According to HSE06, Pd₂HfO₆ (P3̄1m) has a volume per atom of 11.0 Å³/atom.

At the r2SCAN level, PdPtNi2Sn4 (P4mm) shows a volume per atom of 18.1 Å³/atom.

According to r2SCAN, Y₃PAs₂ (Immm) has a volume per atom of 24.1 Å³/atom.

At the PBEsol level, Co2PdSe4 (C2/m) shows a volume per atom of 17.0 Å³/atom.

According to MACE-MPA-0 (machine-learned potential), Al₅Ni₃Co₂ (C2/m) has a volume per atom of 11.9 Å³/atom.

According to PBEsol, CuPd₄ (I4/mmm) has a volume per atom of 13.9 Å³/atom.

According to HSE06+D3, ZrI₂Br (Amm2) has a volume per atom of 38.9 Å³/atom.

According to r2SCAN+rVV10, ZrTiCo2Ge2 (Cm) has a volume per atom of 14.6 Å³/atom.

At the PBEsol level, V3Ga2 (P4/mbm) shows a volume per atom of 13.8 Å³/atom.

According to r2SCAN, Al₂AgPd₆ (Fmmm) has a volume per atom of 14.8 Å³/atom.

At the PET-OMat-S (machine-learned potential) level, PbSnGa₂Mg₈ (I4/mmm) shows a volume per atom of 24.9 Å³/atom.

According to PBEsol, In6P4SbAs (Pm) has a volume per atom of 27.3 Å³/atom.

According to PBEsol, ZnMgBe₂Ge₄N₈ (Pm) has a volume per atom of 10.4 Å³/atom.

According to PBEsol, L12 Ni₃Sn (Pm3̄m) has a volume per atom of 12.4 Å³/atom. Experiment gives it a volume of 13.03 Å³/atom (diffraction).

At the TM level, MnPrGe (P4/nmm) shows a volume per atom of 19.5 Å³/atom.

At the PET-MAD-S 1.6 (machine-learned potential) level, IrBaP (Cmce) shows a volume per atom of 24.7 Å³/atom.